According to PBE+D3(BJ), a 2D sheet of BP has an ionization potential (IP) of 5.3 eV.
According to DFT (PBE), Pd in I4/mmm, No. 139 has an electronic density of states near the Fermi level (within about 0.2 eV) of 1.593 states/eV per atom, a mean Fermi velocity ⟨v_F⟩ of 3.971 10⁵ m/s and a ΔE vs. HCP of 7.89 meV per atom.
According to HSEsol, a sheet of CuF2 has a calculated VBM–CBM gap of 4.5 eV.
At the optB88-vdW level, Ti2PbSrO6 in Pmm2, No. 25 (at 16 gigapascals) (remark: doubtful) shows a m_h* (harmonic average over directions) of 0.838 m_e.
At the DFT-LDA level, MnBaS3 in P63/mmc, No. 194 shows an electronic density of states near the Fermi level (within about 0.2 eV) of 0.368 states/eV per atom, a spin polarization around the Fermi energy of 9.37 % and a highest spin magnetic moment among all atomic sites of 2.560 μB.
According to PBE+D3, Ga4SeS3 in P3m1 has a calculated VBM–CBM gap of 1.3 eV.
According to DFT (PBE), TiO2 in P3221 (+2.4% biaxial strain in the (0001) plane, other dimensions held) has a calculated VBM–CBM gap of 3.2 eV. In the lab, unstrained TiO2 (phase not stated) shows a band gap of 3.2 eV (bulk).
According to SevenNet-l3i5 (machine-learned potential), Zr2HfSr3O9 in P4/mmm, No. 123 has a ΔE_f of -3.2 eV/atom.
At the DFT (PBE) level, ordered TiSi0.5Ge0.5 in C2/m, No. 12 ((001) biaxial strain, ε = +2.4%) shows a cell volume per atom of 16 A^3/atom.
At the DFT (PBEsol) level, cubic PbZrO3 in Pm-3m shows a conduction-band effective mass of 0.27 m_e.
At the DFT (PBE) level, SnC in R3m, No. 160 ((0001) biaxial strain, ε = -0.75%) shows a conduction-band effective mass of 0.08 m_e.
At the r²SCAN+D4 level, Sb2Te3 in R-3m, No. 166 ((0001) biaxial strain, ε = -1%) shows a strain-induced change in total energy of 1.644 meV per atom and a mean in-plane stress (negative in compression) of -0.784 GPa.
According to DFT-LDA, Nb2CN in C2/m, No. 12 has a ΔE_f of -1.2 eV/atom.
At the DFT-LDA level, Pt3CoHf2Si4 in P-4m2, No. 115 shows an electronic density of states near the Fermi level (within about 0.2 eV) of 0.634 states/eV per atom, a spin polarization around the Fermi energy of 2.00 % and a highest spin magnetic moment among all atomic sites of 0.222 μB.
At the DFT (PBE) level, Ir6TiBaSi4 in P6/mmm, No. 191 (remark: doubtful) shows an electronic density of states near the Fermi level (within about 0.4 eV) of 0.589 states/eV per atom.
At the DFT (PBE) level, ZrPtSi in F-43m (on the lattice of TiPtSi) shows a frequency of the lowest Γ-point optical mode (negative values denote imaginary frequencies) of 254.2 1/cm, a one-third of the trace of the high-frequency dielectric tensor of 15.56, a long-wavelength index of refraction (isotropic average) of 3.945 and a birefringence n_∥ − n_⊥ relative to the optic axis of 0.000.
At the MACE-MPA-0 (machine-learned potential) level, Ir in P63/mmc, No. 194 shows a cell volume per atom of 14 A^3/atom. Measurements on Ir (Fm-3m) find a volume of 14.15 Å³/atom (diffraction).
At the HSE06@PBE level, GeSi2N4 in Pm, No. 6 (uniaxial strain ε = +3% along [010]) shows a calculated lowest direct band-gap energy E_dir of 5.071 eV.
According to DFT-LDA, ordered Ta0.5Nb0.5C in P-6m2, No. 187 has an electronic density of states near the Fermi level (within about 0.2 eV) of 0.788 states/eV per atom and a mean Fermi velocity ⟨v_F⟩ of 3.672 10⁵ m/s.
According to DFT (PBEsol), ordered ZnS0.5Se0.5 in P3m1, No. 156 has a conduction-band effective mass of 0.13 m_e.
At the DFT (PBE) level, Zr2PbO3 in P-6m2 (at 9 GPa) shows an electronic density of states near the Fermi level (within about 0.2 eV) of 0.461 states/eV per atom.
At the r²SCAN+D3(BJ) level, W3NbS8 in Pmm2, No. 25 (at 8 gigapascals) shows an a-axis length of 3.148 Å, a unit cell dimension b of 11.48 Å, a unit cell dimension c of 5.458 Å, a ρ of 7.583 g/cm3, an average nearest-neighbor distance of 2.388 Å and an average distance from the Nb site to its 6 nearest neighbors of 2.416 Å.
According to AM05, NbZrC2 in P-6m2, No. 187 has an electronic density of states near the Fermi level (within about 0.2 eV) of 0.724 states/eV per atom and a mean Fermi velocity ⟨v_F⟩ of 2.917 10⁵ m/s.
At the DFT (PBEsol) level, AlHf6SiC4 in P-6m2, No. 187 shows an electronic density of states near the Fermi level (within about 0.4 eV) of 0.261 states/eV per atom.
According to SCAN, NbTaHf2C4 in P2/m, No. 10 has an electronic density of states near the Fermi level (within about 0.4 eV) of 0.280 states/eV per atom.
According to DFT (PBE), PbSnGe2 in P-4m2, No. 115 (uniaxial strain ε = +0.75% along [100]) has a calculated VBM–CBM gap of 0.0 eV.
According to r2SCAN meta-GGA, Sn2AuSb2 in Aea2, No. 41 ((001) biaxial strain, ε = -1%) (remark: doubtful: it relaxed to a cell whose proportions differ from the given one's by over 8%) has a cell volume per atom of 27 A^3/atom.
According to PBE+U, V2CoNaO6 in C2/m, No. 12 has a ΔE_f of -2.1 eV/atom.
At the MACE-MPA-0+D3(BJ) (machine-learned potential) level, alpha-Sr3P2O8 in R-3m, No. 166 (uniaxial strain ε = +2% along [11-20]) shows a strain-induced change in total energy of 1.690 meV per atom and an axial stress under uniaxial loading (tensile positive) of 2.057 GPa.
At the DFT (PBEsol) level, InBNSb in R3m (-0.75% uniaxial strain along [11-20]) shows a cell volume per atom of 17 A^3/atom.
According to DFT (PBEsol), TaCu3Se2S2 in Cmm2, No. 35 ((001) biaxial strain, ε = +2%) has a cell volume per atom of 22 A^3/atom.
According to HSEsol, Cr3TiN4 in Pm-3m, No. 221 (remark: not the ground state) has a calculated VBM–CBM gap of 0.0 eV.